At the optB86b-vdW level, TiN (+3% isotropic strain within the (001) plane) shows a volume per atom of 10 A^3/atom. In the lab, unstrained TiN (Fm-3m) shows a volume of 9.49 Å³/atom (diffraction).
At the GGA-PBE level, VNa3O4 (I-42m) shows a static k value of 6.
According to PBE+D3(BJ), AuLuH2F2 (R3m) has a volume per atom of 15 A^3/atom.
At the PET-OMAD-S+D3(BJ) (machine-learned potential) level, ZnCdO2 (P3m1) (-1.5% isotropic strain within the (0001) plane) shows an energy difference ΔE with respect to the unstrained lattice of 3.015 meV/atom and an average in-plane stress (σxx + σyy)/2 (tensile > 0) of -2.404 GPa.